Within HSE06 hybrid DFT, Sr2AlH4I3 (P2_1) is found to have a computed min. direct gap of 4.83 eV.
BiScGeTe4 (P2_1/m) was studied in r2SCAN+rVV10, where its computed min. direct gap equals 0.73 eV.
Within HSE06 hybrid DFT, GaAlPS (P-3m1) is found to have a computed min. direct gap of 2.12 eV.
LiTaN2 (I41/amd) was studied in HSE06 hybrid DFT, where its computed min. direct gap equals 1.15 eV.
ThOTe (P4/nmm) was studied in HSE06 hybrid DFT, where its computed min. direct gap equals 0.89 eV. As measured, it has an optical gap of 1.45 eV (at an unstated temperature, by optical absorption, on a single crystal).
delafossite CuTaN2 (R-3m) was studied in HSE06 hybrid DFT, where its computed min. direct gap equals 1.73 eV.
Within r2SCAN+rVV10, Sr2P2Se6 (P21/c) is found to have a computed min. direct gap of 2.57 eV.
Within HSE06 hybrid DFT, Sr3Sn4S7 (Cm) is found to have a computed min. direct gap of 1.17 eV.
bismuth bromide (BiBr3) (C2/m) was studied in HSE06 hybrid DFT, where its computed min. direct gap equals 3.45 eV.
Within r2SCAN+rVV10, rubidium neodymium telluride (RbNdTe4) (P4/nbm) (remark: 4f levels left out) is found to have a computed min. direct gap of 1.19 eV.
Within HSE06 hybrid DFT, strontium hafnium sulfide (SrHfS3) (Pm-3m) is found to have a computed min. direct gap of 1.99 eV.
Within HSE06 hybrid DFT, TlBO3 (Pnma) is found to have a computed min. direct gap of 1.33 eV.
Within HSE06 hybrid DFT, Cd3PCl3 (Pm-3m) is found to have a computed min. direct gap of 1.76 eV.
Within r2SCAN meta-GGA, indium aluminum oxide (InAlO3) (C2/m) is found to have a computed min. direct gap of 3.36 eV.
Within HSE06 hybrid DFT, CuAlSnTe4 (I-4) is found to have a computed min. direct gap of 1.07 eV.
Within HSE06+D3, indium gallium arsenide (In2GaAs3) (I-4m2) is found to have a computed min. direct gap of 0.76 eV, a theoretical density of 5.69 g/cm^3 and a decomposition energy (negative if stable) of 21 meV/atom.
LaCuS2 (P21/c) was studied in HSE06 hybrid DFT, where its computed min. direct gap equals 2.19 eV.
Within HSE06+D3, the K-Li-Bi compound KLi2Bi (Fm-3m) is found to have a computed min. direct gap of 1.81 eV, a theoretical density of 4.95 g/cm^3 and a decomposition energy (negative if stable) of 45 meV/atom.
lithium scandium oxide (Li5ScO4) (P2/m) was studied in HSE06 hybrid DFT, where its computed min. direct gap equals 5.72 eV.
ZrSeS (P2/m) was studied in r2SCAN+rVV10, where its computed min. direct gap equals 0.85 eV.
Within r2SCAN meta-GGA, cesium scandium oxide (CsScO2) (P2_1/m) is found to have a computed min. direct gap of 1.83 eV.
K2ZrTeO6 (R3) was studied in r2SCAN meta-GGA, where its computed min. direct gap equals 3.34 eV.
WOSe2 (Cmme) was studied in HSE06 hybrid DFT, where its computed min. direct gap equals 1.53 eV.
Within HSE06 hybrid DFT, Sc2CCl2 (R-3m) is found to have a computed min. direct gap of 2.02 eV.
rubidium beryllium fluoride (RbBe2F5) (P321) was studied in HSE06 hybrid DFT, where its computed min. direct gap equals 9.40 eV.
Rb3SbTe4 (R3c) was studied in HSE06 hybrid DFT, where its computed min. direct gap equals 1.28 eV.
Within HSE06 hybrid DFT, NaSi2H (P3m1) is found to have a computed min. direct gap of 2.55 eV.
Within HSE06 hybrid DFT, bismuth gallium sulfide (BiGaS3) (Ama2) is found to have a computed min. direct gap of 2.45 eV.
Within HSE06 hybrid DFT, barium aluminum phosphide (Ba3AlP3) (Cmce) is found to have a computed min. direct gap of 1.36 eV.
Pb2O(SeO4) (C2/m) was studied in HSE06 hybrid DFT, where its computed min. direct gap equals 3.99 eV.
LiCuO2 (Cmme) was studied in r2SCAN+rVV10, where its computed min. direct gap equals 1.08 eV.
rhombohedral BaTiO3 was studied in HSE06 hybrid DFT, where its computed min. direct gap equals 4.33 eV. As measured, BaTiO3 (tetragonal, P4mm) has a smallest direct gap of 3.13 eV (single crystal, 298 K, from k^2 extrapolation, optical absorption edge).